{"compound": "Cu2BiScSe4", "space_group": "Amm2", "method": "hybrid DFT (HSE06)", "calculated electronic band gap [eV]": 1.01}
{"compound": "Cs3RhF6", "space_group": "R-3", "method": "DD-RSH-CAM", "calculated minimum direct band gap [eV]": 9.067}
{"compound": "Hg3Zn4S3Te4", "space_group": "R3m", "method": "Stillinger-Weber (force field)", "lowest optical phonon frequency at Γ (imaginary shown as negative) [1/cm]": 21.72}
{"compound": "TaCr2Mo8", "space_group": "C2/m", "system": "on the lattice of TaW2Mo8", "method": "DFT (LDA)", "mean density of states in a window of roughly ±0.4 eV centred on EF [states/eV per atom]": 0.716}
{"compound": "LiSmS2", "space_group": "R-3m", "method": "MACE-MPA-0 (machine-learned potential)", "K0 [GPa]": 44}
{"compound": "NaAuTeSe2", "space_group": "C2/c", "method": "PET-OMat-S+D3(BJ) (machine-learned potential)", "E_f [eV atom⁻¹]": -0.35}
{"compound": "MgLa2CrO6", "space_group": "R-3", "method": "DFT (r2SCAN)", "density [g/cm^3]": 6.369, "mean nearest-neighbor separation [Å]": 2.028, "a [Å]": 5.530, "unit cell dimension c [Å]": 13.29, "mean Cr-site bond distance (CN = 6) [Å]": 1.915}
{"compound": "Mo3Pt3Co2", "space_group": "Pmm2", "method": "rMS-RPBEl", "net spin moment [μ_B/atom]": 0.41}
{"compound": "potassium hydride (KH)", "space_group": "Fm-3m", "method": "PET-OMat-S (machine-learned potential)", "K0 [GPa]": 13, "experiment": "bulk modulus = 15.6 GPa (powder, high-pressure X-ray diffraction)"}
{"compound": "Fe5Al2", "space_group": "R-3m", "method": "mBEEF", "mean density of states in a window of roughly ±0.2 eV centred on EF [states/eV per atom]": 0.657, "spin polarization ratio near the Fermi energy [%]": -42.31, "maximum spin magnetic moment on a single atom [μ_B]": 2.474}
{"compound": "MgAg2SnSe4", "space_group": "I-42m", "method": "hybrid DFT (HSE06)", "calculated electronic band gap [eV]": 1.08}
{"compound": "TiSn3S6Se2", "space_group": "C2", "system": "+1.6% biaxial strain in the (100) plane, other dimensions held", "method": "PET-OMat-S (machine-learned potential)", "E(ε) − E(0) [meV atom⁻¹]": 3.057, "half-trace of the in-plane stress tensor (compression negative) [GPa]": 1.188}
{"compound": "IrPt8", "space_group": "I4/mmm", "method": "SevenNet-0 (machine-learned potential)", "elastic stiffness constant C44 [GPa]": 76.75, "ν (Hill average)": 0.412, "vL (polycrystal) [km s⁻¹]": 3.864, "transverse sound velocity vt of the polycrystalline aggregate [km s⁻¹]": 1.498, "θD from the mean sound velocity [K]": 202.2}
{"compound": "magnesium boron nitride (Mg3BN3)", "space_group": "P4/mmm", "system": "-2% biaxial strain in the (001) plane", "method": "DFT (LDA)", "E(ε) − E(0) [meV atom⁻¹]": 8.822, "half-trace of the in-plane stress tensor (compression negative) [GPa]": -6.776}
{"compound": "W5Al", "space_group": "C2/m", "method": "DFT (r2SCAN)", "volume per atom [Å3/atom]": 15.7}
{"compound": "BaIr2BAs", "space_group": "I4mm", "method": "DFT (r2SCAN)", "mean density of states in a window of roughly ±0.2 eV centred on EF [states/eV per atom]": 0.274}
{"compound": "Sr2In2Se5", "space_group": "Ima2", "method": "DFT (r2SCAN)", "density [g/cm^3]": 4.943, "mean nearest-neighbor separation [Å]": 2.724, "a [Å]": 18.77, "unit-cell parameter b [Å]": 7.784, "unit cell dimension c [Å]": 7.358, "mean first-shell distance ⟨R⟩ for the Se site [Å]": 2.815}
{"compound": "Sr3ZnO4", "space_group": "Amm2", "system": "on the lattice of Ba3ZnO4", "method": "hybrid DFT (HSE06)", "mean nearest-neighbor separation [Å]": 2.284, "mean Sr-site bond distance (CN = 4) [Å]": 2.479}
{"compound": "Hf3MoSe6", "space_group": "R-3", "method": "SevenNet-l3i5 (machine-learned potential)", "G_Hill [GPa]": 38.02, "E_Hill [GPa]": 96.68, "elastic stiffness constant C11 [GPa]": 109.5, "elastic stiffness constant C12 [GPa]": 45.46, "elastic stiffness constant C13 [GPa]": 54.18, "elastic stiffness constant C33 [GPa]": 108.7}
{"compound": "ZrPtS4", "space_group": "P-1", "method": "LAK", "remark": "doubtful: it includes the strain energy of another functional's geometry", "energy relative to the ordered P2/m structure [meV atom⁻¹]": -41.54}
{"compound": "InSnSb", "space_group": "R3m", "method": "PET-OMAD-S (machine-learned potential)", "lowest optical phonon frequency at Γ (imaginary shown as negative) [1/cm]": 43.02}
{"compound": "RbNaMoF6", "space_group": "P312", "method": "SevenNet-0 (machine-learned potential)", "lowest optical phonon frequency at Γ (imaginary shown as negative) [1/cm]": 42.22}
{"compound": "Hf2SnSSe5", "space_group": "Cm", "method": "r2SCAN+D3(BJ)", "calculated electronic band gap [eV]": 0.32}
{"compound": "CsBe4Bi3", "space_group": "P4/mmm", "method": "DFT (PBEsol)", "elastic stiffness constant C33 [GPa]": 45.61, "elastic stiffness constant C44 [GPa]": 14.14, "ν (Hill average)": 0.329, "vL (polycrystal) [km s⁻¹]": 2.669, "transverse sound velocity vt of the polycrystalline aggregate [km s⁻¹]": 1.348, "θD from the mean sound velocity [K]": 155.6}